DFT results

hexagonal Nb$_3$CoAl$_3$Ge$_2$ (space group No. 189) by r²SCAN → R at λ = 450 nm 49 %, R at λ = 550 nm 57 %, R at λ = 633 nm 57 %, R at λ = 650 nm 56 %
trigonal Zr$_3$Cu$_4$Zn$_2$ (space group No. 164) by r²SCAN → ⟨q$_{Bader}$⟩(Zr) 1.34 e, ⟨q$_{Bader}$⟩(Cu) -0.83 e, ⟨q$_{Bader}$⟩(Zn) -0.34 e
orthorhombic Mg$_2$FeO$_2$(BO$_3$) (space group No. 55) by r²SCAN+U → convex hull distance ΔE$_{hull}$ 0.0 meV/atom, density 3.78 g/cm^3; vs measured: density = 3.6 g/cm³ (ludwigite)
BaSrAuAs (space group F-43m) by r²SCAN+rVV10 → m$_e$* (DOS) 0.89 m0, CB effective density of states at 300 K 2.1e+19 cm⁻³, E$_{CB2}$ − E$_{CB1}$ 1.11 eV, effective hole mass 0.31 m0, m*$_{DOS}$,h 1.5 m0, valence band effective density of states N$_v$ at 300 K 4.5e+19 cm⁻³
tetragonal Ca$_3$Cu$_2$O$_4$Br$_2$ (space group No. 139) by r²SCAN+rVV10 → effective mass of electrons 1.10 m0
monoclinic BaSF (space group No. 12) by HSE06 → calculated minimum direct band gap 3.68 eV, calculated E$_{gap}$ with SO coupling 3.65 eV; vs measured: band gap = 2.7 eV (optical reflectance)
orthorhombic Mg$_3$Pt$_2$Ga$_3$ (space group No. 63) by r²SCAN → N(E$_F$) 0.35 per eV per atom
trigonal Sc$_2$Rh$_3$Zn (space group No. 164) by r²SCAN → width of the energy range where the principal components of Re ε differ in sign 0.00 eV, average interband dielectric loss factor ε″ over the 800–2500 nm band 40
orthorhombic Tb$_5$Ni$_2$In$_4$ (space group No. 55) by r²SCAN → E$_{form}$ -0.62 eV atom⁻¹
tetragonal ZrNb$_4$Ru$_5$ (space group No. 123) by r²SCAN → mean atomic volume 16.1 Å^3/atom
LaPdIn2 (space group Cmcm) by r²SCAN → interband part of Im ε(ω) at a photon energy of 3 eV 11, interband part of Im ε(ω) at a photon energy of 5 eV 7.3
NaCuSe (space group P4/nmm) by r²SCAN + SOC → bandgap (r2SCAN, SOC included) 0.52 eV